First-principles data

Calculations on Al1 Ir2 O6 [Cmmm, No. 65] with r2SCAN yield a largest atomic moment of 0.54 μB, a magnetisation of 0.02 T, a size of the spin polarisation at Fermi level of 1 % and a lead of parallel spins over the best other order of -39 meV per magnetic atom.
With DD-r2SCANH with spin-orbit coupling, we obtain for Sc1 Se3 Si1 [R-3, No. 148] an excess of the least direct gap over the band gap by DD-r2SCANH of 0.11 eV.
With r2SCAN, we obtain for CaScHf2N4 [Imma] a shear modulus of 166 GPa and a Young's modulus of 395 GPa.
With PBEsol, we obtain for B47 C1 Cr1 Hf11 Mg12 [Cm, No. 8] an energy of formation of -0.53 eV per atom.
With r2SCAN+rVV10, we obtain for Cs1 Sb2 Sc2 [I4/mmm, No. 139] (face: (0 0 1)) a mean surface energy of the equilibrium shape of 0.49 J/m², a flatness of the equilibrium shape of 2.39, an elongation of the equilibrium shape of 1, a sphericity of the equilibrium shape of 0.81, a formation energy of a 5 nm particle of -0.710 eV per atom and a share of the equilibrium shape on {001} of 32 %.
Calculations on As4 Hf2 O13 [P21, No. 4] with r2SCAN yield a net moment of 0.00 μB per atom.
Calculations on the (001) facet of Ni1 Si2 Sr2 [P21/m, No. 11] with r2SCAN yield a surface energy of 0.46 J/m².
Calculations on CrB2 [P63/mmc] with r2SCAN yield a bulk modulus of 287 GPa. In the lab, CrB2 (P6/mmm) shows a bulk modulus of 230 GPa (powder, high-pressure X-ray diffraction).
With r2SCAN+rVV10, we obtain for Ag6 Bi1 O8 [Fm-3m, No. 225] a bulk modulus of 116 GPa.
Calculations on Ni8Cu3ZnGa2Ge5 [Amm2] with r2SCAN yield a density of 8.20 g/cm³, a cohesive energy of 4.16 eV/atom and a states at Fermi level of 0.43 per eV per atom.
Calculations on Mo1 S2 Se2 Ta1 [P2/c, No. 13] with r2SCAN (remark: the magnetic order is undecided) yield a net moment of 0.00 μB per atom.
With r2SCAN+rVV10, we obtain for As4 Sr3 Te3 [P2/c, No. 13] an energy of formation of -1.20 eV per atom.
With r2SCAN, we obtain for C3 Ca2 Hf3 O2 [I4/mmm, No. 139] a shear modulus of 136 GPa and a Young's modulus of 325 GPa.
With r2SCAN+rVV10, we obtain for the (0001) facet of I6 Na2 Nb1 [R-3, No. 148] a semilocal electron affinity of 5.49 eV and a semilocal ionisation energy of 5.66 eV.
Calculations on Hf2 Lu2 Si4 W1 [Pnma, No. 62] with r2SCAN yield a bulk modulus of 143 GPa.
Calculations on Be3BN3 [P63/mmc] with r2SCAN yield an energy of formation of -1.09 eV per atom.
With r2SCAN, we obtain for Ni1 Ta1 [Cmcm, No. 63] a shear modulus of 67 GPa and a Young's modulus of 183 GPa.
With r2SCAN, we obtain for barium tetragermanate (BaGe4O9) [Pca21, No. 29] an energy of formation of -2.09 eV per atom.
Calculations on Cu2Te3 [C2/m] with rev-vdW-DF2 yield a density of 7.29 g/cm³, an energy above competing phases of 30 meV/atom and a states at Fermi level of 0.41 per eV per atom.
With a hydrogen-like model (on r2SCAN+rVV10's band mass), we obtain for the H_{i} defect in Ag1 Ba1 F1 Te1 [R-3m, No. 166] (remark: a hydrogen-like estimate) a defect's deepest level, from the nearer band edge of 0.12 eV and a defect's acceptor level, above the valence-band top of 0.12 eV.
Calculations on Ba7Zr(BO3)6 [R-3] with HSE06 yield a calculated band gap of 5.80 eV.
With r2SCAN+rVV10, we obtain for Pr2 Se2 Te1 [I-42d, No. 122] a volume of 28.7 Å³ per atom.
With r2SCAN, we obtain for Hf3 Th2 [Pbcm, No. 57] a bulk modulus of 75 GPa.
With r2SCAN's bands and phonons, by Fröhlich's formula, we obtain for GaSi3C3N [R3m] a Fröhlich coupling α of the more strongly coupled carrier, with r2SCAN's phonons of 0.7.